r2SCAN+rVV10 gives CsCl-type CsBr (Pm3̄m) a calculated least direct gap of 5.29 eV. In the lab, it shows a band gap of 7.3 eV.

DFT-PBE gives tetragonal PbTiO₃ a calculated least direct gap of 2.89 eV.

hybrid DFT (HSE06) gives NaO₃ (sodium oxide) (Imm2) a calculated least direct gap of 3.45 eV.

hybrid DFT (HSE06) gives CsGaS₃ (cesium gallium sulfide) (P2₁/c) a calculated least direct gap of 3.72 eV. Experiment gives it a band gap of 2.78 eV (powder, optical absorption edge).

hybrid DFT (HSE06) gives LiSc₂SbO₆ (P2₁/c) a calculated least direct gap of 5.67 eV.

hybrid DFT (HSE06) gives LuCu₃BeS₄ (lutetium copper beryllium sulfide) (Cc) a calculated least direct gap of 2.87 eV.

DFT-PBE gives TlLaSe₂ (thallium lanthanum selenide) (R3̄m) a calculated least direct gap of 2.18 eV.

HSE06+D3 predicts that LiAuBr₄ (lithium gold bromide) (C2/c) has a calculated least direct gap of 2.04 eV, a density of 5.62 g/cm³ and an energy above competing phases of -34 meV/atom.

hybrid DFT (HSE06) gives SrHgCdF6 (P-6) a calculated least direct gap of 4.96 eV.

hybrid DFT (HSE06) gives anti-K2NiF4-type Sr₄Sb₂O a calculated least direct gap of 1.69 eV.

hybrid DFT (HSE06) predicts that Tl₂AgAsS₄ (Fddd) has a calculated least direct gap of 2.15 eV.

hybrid DFT (HSE06) predicts that CdFeS₂ (cadmium iron sulfide) (R3̄m) has a calculated least direct gap of 1.69 eV.